{"compound": "O13 Pb4 Sb2 Zr2", "space_group": "Imm2, no. 44", "system": "uniaxially strained by -2.4% along [100]", "method": "PBE0@PBE", "calculated direct gap Eg,dir [eV]": 4.140}
{"compound": "Mo1 S2 Se6 W3", "space_group": "P3m1, no. 156", "system": "(0001)-plane biaxial strain: +0.8%", "method": "GLLB-SC", "calculated direct gap Eg,dir [eV]": 0.665}
{"compound": "stishovite (SiO2)", "space_group": "P4_2/mnm, no. 136", "method": "HSE06", "calculated direct gap Eg,dir [eV]": 7.466, "lab value": "optical gap 8.75 eV (single crystal, 290 K, optical absorption threshold)"}
{"compound": "Cd2 Mg1 Mo1 O6", "space_group": "I4/m, no. 87", "system": "at the lattice parameters of Sr2MgMoO6", "method": "HSE06@PBE", "calculated direct gap Eg,dir [eV]": 2.721}
{"compound": "MgSnSSe", "space_group": "R3m", "method": "HSE06", "calculated direct gap Eg,dir [eV]": 1.148}
{"compound": "Rh2 S3", "space_group": "R-3c, no. 167", "system": "at 6 GPa", "method": "HSE06@PBE", "calculated direct gap Eg,dir [eV]": 1.321, "lab value": "Rh2 S3 (Pbcn) at ambient pressure: band gap 0.8 eV (300 K, thermal activation)"}
{"compound": "Al1 Mg1 O4 Sc1", "space_group": "R3m, no. 160", "system": "at 8 GPa", "method": "PBEsol0", "calculated direct gap Eg,dir [eV]": 6.996}
{"compound": "Ga3 In1 Se3 Te1", "space_group": "P3m1, no. 156", "system": "(0001)-plane biaxial strain: +1.5%", "method": "PBE+D3", "remark": "doubtful: the gap is so narrow that the bands may be crossed or inverted", "calculated direct gap Eg,dir [eV]": 0.146}
{"compound": "NaLiS2", "space_group": "P63/mmc", "method": "PBE", "calculated direct gap Eg,dir [eV]": 0.945}
{"compound": "S4 Ti1 Zr1", "space_group": "P-3m1, no. 164", "method": "HSEsol", "remark": "doubtful: the step to a band edge, which was taken from another method's bands, may not hold here", "calculated direct gap Eg,dir [eV]": 1.031}
{"compound": "Cs2S3", "space_group": "Cmc21", "method": "PBE", "calculated direct gap Eg,dir [eV]": 1.395}
{"compound": "Na2 O3 Ti1", "space_group": "C2/c, no. 15", "method": "r²SCAN0", "calculated direct gap Eg,dir [eV]": 6.181}